{"compound": "rock salt MgSe", "method": "LDA", "elastic constant C44 [GPa]": 45.52, "Poisson's ratio (Hill average)": 0.222, "longitudinal speed of sound in a polycrystal [km/s]": 5.505, "transverse speed of sound in a polycrystal [km/s]": 3.290, "elastic Debye temperature [K]": 402.0}
{"compound": "NbTiHfN3", "space_group": "I4mm", "method": "MACE-MPA-0 (machine-learned potential)", "elastic constant C44 [GPa]": 74.13, "Poisson's ratio (Hill average)": 0.321, "longitudinal speed of sound in a polycrystal [km/s]": 6.727, "transverse speed of sound in a polycrystal [km/s]": 3.458, "elastic Debye temperature [K]": 520.1}
{"compound": "In2IrLi", "space_group": "Fm-3m", "method": "PBEsol", "elastic constant C44 [GPa]": 76.90, "Poisson's ratio (Hill average)": 0.336, "longitudinal speed of sound in a polycrystal [km/s]": 4.078, "transverse speed of sound in a polycrystal [km/s]": 2.026, "elastic Debye temperature [K]": 264.6}
{"compound": "Ga2NAs", "space_group": "P-4m2", "method": "PBEsol", "elastic constant C44 [GPa]": 68.77, "Poisson's ratio (Hill average)": 0.300, "Vickers hardness (empirical estimate) [GPa]": 7.319, "longitudinal speed of sound in a polycrystal [km/s]": 5.419, "transverse speed of sound in a polycrystal [km/s]": 2.896, "elastic Debye temperature [K]": 379.0}
{"compound": "MoGeSi", "space_group": "I4mm", "method": "PET-OMAD-S (machine-learned potential)", "elastic constant C44 [GPa]": 142.5, "Poisson's ratio (Hill average)": 0.196, "longitudinal speed of sound in a polycrystal [km/s]": 6.951, "transverse speed of sound in a polycrystal [km/s]": 4.276, "elastic Debye temperature [K]": 582.4}
{"compound": "AlCu", "space_group": "P63/mmc", "method": "PET-OMat-S (machine-learned potential)", "elastic constant C44 [GPa]": 36.84, "Poisson's ratio (Hill average)": 0.346, "longitudinal speed of sound in a polycrystal [km/s]": 5.341, "transverse speed of sound in a polycrystal [km/s]": 2.590, "elastic Debye temperature [K]": 363.2}
{"compound": "defect chalcopyrite Al2ZnTe4", "method": "PBEsol", "elastic constant C44 [GPa]": 28.73, "Poisson's ratio (Hill average)": 0.247, "longitudinal speed of sound in a polycrystal [km/s]": 3.536, "transverse speed of sound in a polycrystal [km/s]": 2.048, "elastic Debye temperature [K]": 217.9}
{"compound": "C", "space_group": "R-3m", "system": "at 4 GPa", "method": "rev-vdW-DF2", "remark": "doubtful: the cell's symmetry or starting geometry may have kept it from a lower structure", "elastic constant C44 [GPa]": -293.9}
{"compound": "δ-HfN", "system": "at 12 GPa", "method": "PBEsol", "elastic constant C44 [GPa]": 132.0, "Poisson's ratio (Hill average)": 0.266, "longitudinal speed of sound in a polycrystal [km/s]": 6.393, "transverse speed of sound in a polycrystal [km/s]": 3.609, "elastic Debye temperature [K]": 539.1, "measured": "HfN (NaCl type, Fm-3m) at ambient pressure: Debye temperature = 291 K (298 K, diffraction, X-ray Debye-Waller factors); HfN (cubic, Fm-3m) at ambient pressure: Poisson's ratio = 0.25; HfN (rock salt, Fm-3m) at ambient pressure: C44 = 150 GPa"}
{"compound": "rock salt CaS", "space_group": "Fm-3m", "system": "at 2 GPa", "method": "PBE", "elastic constant C44 [GPa]": 33.94, "Poisson's ratio (Hill average)": 0.233, "longitudinal speed of sound in a polycrystal [km/s]": 6.766, "transverse speed of sound in a polycrystal [km/s]": 3.992, "elastic Debye temperature [K]": 466.3}
{"compound": "AuCuPd2", "space_group": "P3m1", "method": "PET-OMat-S (machine-learned potential)", "elastic constant C44 [GPa]": 38.31, "Poisson's ratio (Hill average)": 0.372, "longitudinal speed of sound in a polycrystal [km/s]": 4.011, "transverse speed of sound in a polycrystal [km/s]": 1.813, "elastic Debye temperature [K]": 245.6}
{"compound": "In2PSb", "space_group": "P-4m2", "method": "PBEsol", "elastic constant C44 [GPa]": 31.14, "Poisson's ratio (Hill average)": 0.299, "Vickers hardness (empirical estimate) [GPa]": 3.706, "longitudinal speed of sound in a polycrystal [km/s]": 3.999, "transverse speed of sound in a polycrystal [km/s]": 2.143, "elastic Debye temperature [K]": 230.1}
{"compound": "rock salt YS", "system": "at 0.5 GPa", "method": "PBEsol", "elastic constant C44 [GPa]": 25.09, "Poisson's ratio (Hill average)": 0.296, "longitudinal speed of sound in a polycrystal [km/s]": 5.910, "transverse speed of sound in a polycrystal [km/s]": 3.184, "elastic Debye temperature [K]": 388.4, "measured": "YS (Fm-3m): transverse speed of sound = 3.18 km/s (from the elastic constants, on a single crystal); YS (Fm-3m) at ambient pressure: C44 = 30 GPa; YS (NaCl structure, Fm-3m) at ambient pressure: Debye temperature = 387 K (from elastic constants); YS (NaCl type, Fm-3m) at ambient pressure: Poisson's ratio = 0.284 (polycrystal), longitudinal speed of sound = 5794 m/s (polycrystal)"}
{"compound": "CdMgTe2", "space_group": "R3m", "method": "PET-OMAD-S (machine-learned potential)", "elastic constant C44 [GPa]": 9.10, "Poisson's ratio (Hill average)": 0.369, "longitudinal speed of sound in a polycrystal [km/s]": 3.308, "transverse speed of sound in a polycrystal [km/s]": 1.506, "elastic Debye temperature [K]": 156.4}
{"compound": "L12 Ir3Zr", "method": "PBEsol", "elastic constant C44 [GPa]": 220.9, "Drude plasma energy (mean over directions) [eV]": 6.248, "resistivity times mean free path, ρλ (mean over directions) [10⁻¹⁶ Ω m²]": 7.709, "Poisson's ratio (Hill average)": 0.264, "longitudinal speed of sound in a polycrystal [km/s]": 5.346, "transverse speed of sound in a polycrystal [km/s]": 3.027}
{"compound": "AlNaSi", "space_group": "P4/nmm", "system": "at 4 GPa", "method": "PET-OMAD-S (machine-learned potential)", "elastic constant C44 [GPa]": 21.89, "Poisson's ratio (Hill average)": 0.290, "longitudinal speed of sound in a polycrystal [km/s]": 6.387, "transverse speed of sound in a polycrystal [km/s]": 3.474, "elastic Debye temperature [K]": 433.6, "measured": "AlNaSi (tetragonal anti-PbFCl type, P4/nmm) at ambient pressure: Debye temperature = 385 K (calorimetric, low-temperature heat capacity)"}
{"compound": "WSi3C4", "space_group": "P3m1", "method": "PET-OMAD-S (machine-learned potential)", "elastic constant C44 [GPa]": 70.81, "Poisson's ratio (Hill average)": 0.291, "longitudinal speed of sound in a polycrystal [km/s]": 7.785, "transverse speed of sound in a polycrystal [km/s]": 4.225, "elastic Debye temperature [K]": 632.3}
{"compound": "ZnK4P2", "space_group": "R-3m", "method": "PBEsol", "elastic constant C44 [GPa]": 5.19, "Poisson's ratio (Hill average)": 0.291, "longitudinal speed of sound in a polycrystal [km/s]": 3.874, "transverse speed of sound in a polycrystal [km/s]": 2.103, "elastic Debye temperature [K]": 217.1}
{"compound": "NbWCo6", "space_group": "P-6m2", "method": "MACE-MPA-0 (machine-learned potential)", "elastic constant C44 [GPa]": 88.38, "Poisson's ratio (Hill average)": 0.305, "longitudinal speed of sound in a polycrystal [km/s]": 6.024, "transverse speed of sound in a polycrystal [km/s]": 3.191, "elastic Debye temperature [K]": 464.9}
{"compound": "AlCoRhNb", "space_group": "P4mm", "method": "MACE-MPA-0 (machine-learned potential)", "elastic constant C44 [GPa]": 91.83, "Poisson's ratio (Hill average)": 0.313, "longitudinal speed of sound in a polycrystal [km/s]": 6.162, "transverse speed of sound in a polycrystal [km/s]": 3.212, "elastic Debye temperature [K]": 444.1}
{"compound": "D022 Al3Nb", "method": "PET-OMAD-S (machine-learned potential)", "elastic constant C44 [GPa]": 83.85, "highest zone-centre vibration of the computed cell [cm⁻¹]": 378.1, "Poisson's ratio (Hill average)": 0.202, "longitudinal speed of sound in a polycrystal [km/s]": 7.038, "transverse speed of sound in a polycrystal [km/s]": 4.303, "elastic Debye temperature [K]": 565.5}
{"compound": "AlB2-type TiB2", "method": "PET-OMAD-S (machine-learned potential)", "elastic constant C44 [GPa]": 238.8, "highest zone-centre vibration of the computed cell [cm⁻¹]": 887.0, "Poisson's ratio (Hill average)": 0.118, "longitudinal speed of sound in a polycrystal [km/s]": 11.17, "transverse speed of sound in a polycrystal [km/s]": 7.353, "elastic Debye temperature [K]": 1180, "measured": "C44 = 250 GPa (single crystal), Poisson's ratio = 0.11 (ceramic, hot pressed), longitudinal speed of sound = 11.21 km/s (ceramic, hot pressed, 98.5% TiB2, zero void fraction), transverse speed of sound = 7.32 km/s (ceramic, density 4.48 g/cm3), Debye temperature = 820 K (calorimetric, low-temperature heat capacity)"}
{"compound": "NbWSi4", "space_group": "P4/mmm", "method": "PET-OMAD-S (machine-learned potential)", "elastic constant C44 [GPa]": 150.1, "Poisson's ratio (Hill average)": 0.206, "longitudinal speed of sound in a polycrystal [km/s]": 6.869, "transverse speed of sound in a polycrystal [km/s]": 4.179, "elastic Debye temperature [K]": 571.9}
{"compound": "Ti3Ta3Al2", "space_group": "R32", "method": "EAM (force field)", "elastic constant C44 [GPa]": 56.14, "Poisson's ratio (Hill average)": 0.392, "longitudinal speed of sound in a polycrystal [km/s]": 4.396, "transverse speed of sound in a polycrystal [km/s]": 1.855, "elastic Debye temperature [K]": 236.4}
{"compound": "NbTi2CN2", "space_group": "I4mm", "method": "PET-OMAD-S (machine-learned potential)", "elastic constant C44 [GPa]": 132.0, "Poisson's ratio (Hill average)": 0.245, "longitudinal speed of sound in a polycrystal [km/s]": 8.754, "transverse speed of sound in a polycrystal [km/s]": 5.086, "elastic Debye temperature [K]": 781.2}
{"compound": "InBP2", "space_group": "P3m1", "method": "PET-OMAD-S (machine-learned potential)", "elastic constant C44 [GPa]": 44.43, "Poisson's ratio (Hill average)": 0.284, "Vickers hardness (empirical estimate) [GPa]": 6.790, "longitudinal speed of sound in a polycrystal [km/s]": 5.806, "transverse speed of sound in a polycrystal [km/s]": 3.188, "elastic Debye temperature [K]": 406.8}
{"compound": "ZrWC", "space_group": "P3m1", "method": "PET-OMat-S (machine-learned potential)", "elastic constant C44 [GPa]": 71.77, "Poisson's ratio (Hill average)": 0.307, "longitudinal speed of sound in a polycrystal [km/s]": 5.415, "transverse speed of sound in a polycrystal [km/s]": 2.859, "elastic Debye temperature [K]": 390.6}
{"compound": "AgSrP", "space_group": "P63/mmc", "method": "PET-OMAD-S (machine-learned potential)", "elastic constant C44 [GPa]": 33.76, "Poisson's ratio (Hill average)": 0.232, "longitudinal speed of sound in a polycrystal [km/s]": 4.489, "transverse speed of sound in a polycrystal [km/s]": 2.652, "elastic Debye temperature [K]": 309.8}
{"compound": "Cd2SrSb2", "space_group": "P-3m1", "method": "PBEsol", "elastic constant C44 [GPa]": 11.80, "Poisson's ratio (Hill average)": 0.312, "longitudinal speed of sound in a polycrystal [km/s]": 3.277, "transverse speed of sound in a polycrystal [km/s]": 1.711, "elastic Debye temperature [K]": 184.0}
{"compound": "Mo2Ta", "space_group": "I4/mmm", "method": "MACE-MPA-0 (machine-learned potential)", "elastic constant C44 [GPa]": 87.83, "Poisson's ratio (Hill average)": 0.339, "longitudinal speed of sound in a polycrystal [km/s]": 6.079, "transverse speed of sound in a polycrystal [km/s]": 2.999, "elastic Debye temperature [K]": 394.8}
{"compound": "Cd2ZnS3", "space_group": "P3m1", "method": "PET-OMAD-S (machine-learned potential)", "elastic constant C44 [GPa]": 17.75, "Poisson's ratio (Hill average)": 0.353, "longitudinal speed of sound in a polycrystal [km/s]": 4.414, "transverse speed of sound in a polycrystal [km/s]": 2.101, "elastic Debye temperature [K]": 248.0}
{"compound": "InAlPSb", "space_group": "P3m1", "method": "PET-OMAD-S (machine-learned potential)", "elastic constant C44 [GPa]": 18.49, "Poisson's ratio (Hill average)": 0.336, "Vickers hardness (empirical estimate) [GPa]": 3.089, "longitudinal speed of sound in a polycrystal [km/s]": 4.261, "transverse speed of sound in a polycrystal [km/s]": 2.116, "elastic Debye temperature [K]": 236.4}